Calculated properties

When Cs4HfTe4 (space group No. 215) is calculated with DFT-PBE, the volume is 52.6 Å^3/atom. When TiAl2Si (space group I-4m2) is calculated with DFT-PBE, the volume is 14.9 Å^3/atom. When CaHPO4·2H2O (Cc) is measured, the volume is 9.37 Å³/atom (150 K, diffraction). When brushite (CaHPO4·2H2O) is calculated with r2SCAN+rVV10, the volume is 9.1 Å^3/atom. When WNi2Ir (space group No. 59) is calculated with DFT-r2SCAN, the volume is 12.7 Å^3/atom. We ran DFT-r2SCAN on Sc2Ni2In (space group P4/mbm) and found that its volume is 16.9 Å^3/atom. When Mn2MoO4 (space group No. 15) is calculated with r2SCAN+U, the volume is 12.2 Å^3/atom. When GeP3 (R-3m) is measured, the volume is 17.81 Å³/atom (diffraction). When GeP3 (space group No. 166) is calculated with DFT-PBE, the volume is 18.3 Å^3/atom. We ran r2SCAN+U on CdFeF4 (space group I41/a) and found that its volume is 12.5 Å^3/atom. When Li3CoCr3O8 (space group No. 166) is calculated with r2SCAN+U, the volume is 9.2 Å^3/atom. When Sr4Fe3ZrO12 (space group No. 148) is calculated with r2SCAN+U, the volume is 12.1 Å^3/atom. When Li2PtO3 (space group C2/m) (no spin) is calculated with DFT-r2SCAN, the volume is 9.3 Å^3/atom. We ran r2SCAN+rVV10 on ThCl2F2 (space group Immm) and found that its volume is 21.5 Å^3/atom.